First-principles data

At the r2SCAN level, CaC2 (space group I4/mmm) (+1.6% biaxial strain in the (100) plane) shows an energy relative to the unstrained structure of 4.124 meV per atom and a direction-averaged in-plane stress σ$_{ip}$ (positive for tension) of 2.610 GPa.

According to PBEsol, ZnLa (space group Pm$\bar{3}$m, cubic) (at a pressure of 6 GPa) has a compression modulus of 76 GPa.

At the PBEsol level, W3Ta (space group P42/mmc) shows a calculated density of 18.59 g/cm³, a mean nearest-neighbour distance of 2.612 Å, a cell length a of 5.077 Å, a unit cell dimension c of 5.079 Å and a Ta-site bond length averaged over the 14 nearest neighbours of 2.951 Å.

According to LAK, Ti (space group P6/mmm) has a mean Fermi velocity ⟨v$_F$⟩ of 1.947 10⁵ m/s.

Measurements on CaF2 (Fm-3m) find a volume of 13.58 Å³/atom (diffraction). According to PET-OMat-S (machine-learned potential), CaF2 (space group Fm-3m) has a mean atomic volume of 14.0 Å³/atom.

According to PET-OMat-S (machine-learned potential), α-LiAlO2 (space group R-3m) (-1.5% uniaxial strain along [0001]) has an energy relative to the unstrained structure of 1.412 meV per atom and a uniaxial stress (tension positive) of -3.687 GPa.

In experiments on AlH3 (R-3c) at ambient pressure, the optical gap is 3.72 eV (powder, UV-vis diffuse reflectance absorption edge). At the PBEsol level, α-AlH$_3$ (at a pressure of 20 GPa) shows a calculated band gap of 2.48 eV.

In experiments on unstrained SiC (3-layer polytype, F-43m), the highest zone-centre phonon is 795 cm⁻¹ (Raman). At the PBEsol level, SiC (space group P3m1) (+2% uniaxial strain along [1-100]) (remark: without LO-TO splitting) shows a highest optical phonon frequency at Γ of 904 cm⁻¹.